formula; space group; system; measured; theory; remark; result
monoclinic ordered TiSi0.5Ge0.5; C2/m, #12; +3.6% shear strain between [001] and [010]; -; DFT (LDA); -; "density of states N(E) averaged over approximately EF ± 0.2 eV 0.559 states/eV per atom; average Fermi velocity 3.777 10⁵ m/s; strain energy 2.646 meV atom⁻¹; shear stress 1.792 GPa"
orthorhombic Ge2SiZr; Amm2, #38; -; -; PET-OMat-S (machine-learned potential); -; lowest zone-center optical phonon frequency (negative if imaginary) 79.13 1/cm
trigonal CGeSi; P3m1, #156; -; -; DFT (LDA); -; volume 15.3 Å3/atom
cubic perovskite F3KMn; Pm-3m, #221; -; volume 14.70 Å³/atom (298 K, diffraction); DFT (PBEsol); not the ground state; volume 14.8 Å3/atom